DFT results

Within GGA-PBEsol, YSi2 [P6/mmm] is found to have a volume of 18.6 Å³/atom. As measured, it has a volume of 17.53 Å³/atom (diffraction).

Within vdW-DF-C09, CoNbVO6 [P1] is found to have a net magnetic moment of 0.33 μB/atom.

BaCuInSn2 [Imm2] (in the BaPtInSn2 lattice) was studied in GAM, where its density of states within about 0.2 eV of the Fermi level equals 0.331 states/eV per atom.

Zr3Rh2PdAl3 [P-62m] was studied in OFR2, where its calculated band gap equals 0.00 eV.

MgZnZr6O2 [Fm-3m] was studied in MACE-MPA-0 (machine-learned potential), where its formation energy equals -1.14 eV/atom.

Within r2SCAN+rVV10, ScSnSbTe4 [R3m] (uniaxially strained by -2% along [0001]) is found to have a volume of 31.1 Å³/atom.

Within HSE06+BSE, LuCuO2 [R-3m] (remark: doubtful) is found to have a binding energy of the lowest direct exciton of 0.619 eV and a refractive index at 589 nm with excitons of 2.323.

Within HSE, Eu4SSe2Te [Cmmm] is found to have a volume of 30.6 Å³/atom.

Within GGA-PBEsol, ordered Ca0.75Sr0.25O [Cmmm] (remark: without LO-TO splitting) is found to have a highest zone-center phonon frequency of 480 cm-1.

HfVW2 [Cmmm] was studied in HSE, where its lowest optical phonon at the zone centre (negative if imaginary) equals 80.06 cm⁻¹.

Within r²SCAN, Zn2HfO4 [Cmmm] is found to have a formation energy of -2.46 eV/atom.

SrAgAsO4 [Cmcm] was studied in PET-OMat-S (machine-learned potential), where its volume equals 15.8 Å³/atom.